Ti2PtS4Se2 (space group C2/m) by r²SCAN+D3(BJ) => theoretical E_gap 0.4 eV
YZrPd2 (space group Amm2) by DFT (LDA) => theoretical E_gap 0.0 eV
SrPb4Se5 (space group Immm), on the lattice of SrSn4Se5 by DFT (LDA) => theoretical E_gap 0.7 eV
Be4IrAl (space group F-43m) by DFT-HSE06 => theoretical E_gap 1.2 eV
ZrTiAgCu (space group P4mm) by DFT-HSE06 => theoretical E_gap 0.0 eV
InAl4P3As2 (space group Imm2), -3.6% biaxial strain in the (001) plane by rSCAN => theoretical E_gap 1.5 eV
TiRu7 (space group Fm-3m) by HSEsol => theoretical E_gap 0.0 eV
BaSr3Cl4I4 (space group I4mm), on the lattice of BaSr3Cl4Br4 by SG4 => theoretical E_gap 2.6 eV
Ga2SSe2 (space group Cm) by DD-RSH-CAM => theoretical E_gap 1.9 eV
PtPd6Au (space group Fm-3m) by WC => theoretical E_gap 0.0 eV
AgCuSc2Se4 (space group I-42m), +0.75% uniaxial strain along [001] by mBJ => theoretical E_gap 1.5 eV
Pt2Al (space group Fm-3m) by DFT-PBEsol => theoretical E_gap 0.0 eV
ScCdPt4 (space group F-43m) by DFT-PBEsol => theoretical E_gap 0.0 eV
Ta2WMoP4 (space group P3m1) by DFT-r2SCAN => theoretical E_gap 0.0 eV
ordered Ga0.5Al0.5N (space group Pmmn) by WC => theoretical E_gap 2.0 eV
ZrSnPtS6 (space group P3m1), +2.25% shear strain between [1-100] and [0001] by HSE06+D3(BJ) => theoretical E_gap 1.0 eV
CrFeF6 (space group R-3) by DFT-HSE06 (remark: not the ground state) => theoretical E_gap 3.8 eV
TaNO (space group I41md) by optB88-vdW => theoretical E_gap 1.5 eV [measured: TaNO (P21/c): band gap = 2.4 eV (powder, diffuse reflectance)]
ScZrW4 (space group F-43m), -1.5% biaxial strain in the (111) plane by DFT-HSE06 => theoretical E_gap 0.0 eV
RbIn2TlSe4 (space group P-6m2), -1% biaxial strain in the (10-10) plane by DFT-HSE06 => theoretical E_gap 1.3 eV
NbNi2Ga (space group Immm) by DFT (LDA) => theoretical E_gap 0.0 eV [measured: NbNi2Ga (Fm-3m): band gap = 0 eV (a metal, no gap)]
TlRbBi2S4 (space group C2) by r²SCAN+rVV10 => theoretical E_gap 1.3 eV
Pd5SiAs (space group P4/mmm) by DFT-HSE06 => theoretical E_gap 0.0 eV
KAg2BiCl6 (space group R-3) by MS2 => theoretical E_gap 3.3 eV
In2PbI6 (space group R3) by DFT-HSE06 => theoretical E_gap 1.8 eV
ordered Na0.8K0.2H (space group R-3m) by r²SCAN+SOC => theoretical E_gap 4.0 eV
Pt2AgGa (space group Fmmm) by rev-vdW-DF2 => theoretical E_gap 0.0 eV
LaZnPO (space group R-3m) by DFT (LDA) => theoretical E_gap 1.1 eV [measured: LaZnPO (P4/nmm): band gap = 1.5 eV (approximate)]
La2AsTe (space group R3m) by DFT-r2SCAN => theoretical E_gap 0.0 eV
ReRuRhGe (space group F-43m) by HSE12 => theoretical E_gap 0.0 eV
Li2Ca2SbBi (space group P-6m2) by DFT-HSE06 => theoretical E_gap 0.9 eV
Ag4Zn2Si2Se3S5 (space group P1), +4.5% uniaxial strain along [100] by GW (G₀W₀@r²SCAN) => theoretical E_gap 2.4 eV